DFT results

Crystal	Symmetry	Case	Theory	Remark	Result	measured
TiZrS3Se	Cm	-	RPA@r²SCAN	-	heat of formation -1.57 eV/atom	-
NaCaLuH6	P-6	-	HSE06	-	calculated band gap 4.22 eV	-
BaAs	P-6m2	-	PBEsol	-	G_VRH 16.59 GPa; Hill Young's modulus E_H 43.08 GPa; elastic modulus C11 67.50 GPa; elastic modulus C12 41.34 GPa; elastic modulus C13 15.31 GPa	-
MgZn2SeTe2	P3m1	-	TASK	-	calculated E_g^dir 2.138 eV	-
GaAl2N3	P63mc	at 16 GPa	HSE06	-	calculated band gap 5.14 eV	GaAl2N3 (alloy, P63mc): band gap = 4.87 eV (film, optical transmittance and reflectance)
8H-zinc sulphide	P63mc	under 3 GPa	PBEsol	without LO-TO splitting	top zone-centre optical mode 353 1/cm	ZnS (F-43m) at ambient pressure: highest zone-centre phonon = 278 cm⁻¹ (at 16 K, by Raman scattering)
lead(II) sulfide	R3m	-	r2SCAN	-	ρ_calc 6.236 g/cm^3; average nearest-neighbor distance ⟨d_NN⟩ 2.797 Å; unit cell dimension a 4.997 Å; cell parameter along the c axis 26.52 Å; mean Pb-site bond distance (CN = 4) 2.868 Å	PbS (cubic, Fm-3m): density = 7.61 g/cm³
ZrTaNb2Ge2	P4mm	-	PBEsol	-	heat of formation -0.54 eV/atom	-
Sc2TiInO	P4/mmm	-	SevenNet-0 (machine-learned potential)	doubtful: it relaxed to a cell whose proportions differ from the given one's by over 8%	heat of formation -1.44 eV/atom	-
SrCd2TeO6	R-3	-	PBEsol+D3(BJ)	-	calculated E_g^dir 1.629 eV	-
Ta2W2Cu	C2/m	-	r²SCAN+SOC	-	heat of formation 0.20 eV/atom	-
MnPt5Fe2	I4/mmm	-	r2SCAN	not the ground state	heat of formation -0.37 eV/atom	-